Compound; Space group; System; observed; Theory; Calculated band gap [eV]
Ga₂SeTe; #160; -; GaTe0.5Se0.5 (alloy, monoclinic, C2/m): band gap = 1.8 eV (nanostructure, photoluminescence); HSE06@PBE; 1.02
CuAlCl2Br2; Cm; -1% uniaxial strain along [010]; unstrained CuAlCl2Br2 (alloy, P-42c): optical gap = 4.39 eV (diffuse reflectance onset); LDA; 1.42
BaClF; #129; -0.5% biaxial strain in the (100) plane; -; HSE06@PBE; 6.82
AlSb; F-43m; -; band gap = 1.6 eV (sphalerite, 298 K); PBE+D3; 1.25
Cs3TaO8; I-42m; -; -; HSE06@PBE; 5.41
hexagonal perovskite Ba₃LaO₉Ru₂; -; -; -; PBE; 0.00
In3AlPAs3; R3m; -0.75% biaxial strain in the (0001) plane; -; LDA; 0.30
LaNaO₆Ru₂; #123; on the lattice of NaLaSn2O6; -; optB88-vdW; 0.00
AsSe₃Tl₃; #160; -; band gap = 1.3 eV; r²SCAN; 1.01
Cd₂GeS₄Sn; -; freestanding sheet; -; PBE; 0.00
zinc-blende InP; -; -; band gap = 1.34 eV (zincblende, 300 K); GLLB-SC; 1.21
wurtzite AlN; P63mc; -; band gap = 6.0 eV (hexagonal); r²SCAN; 4.93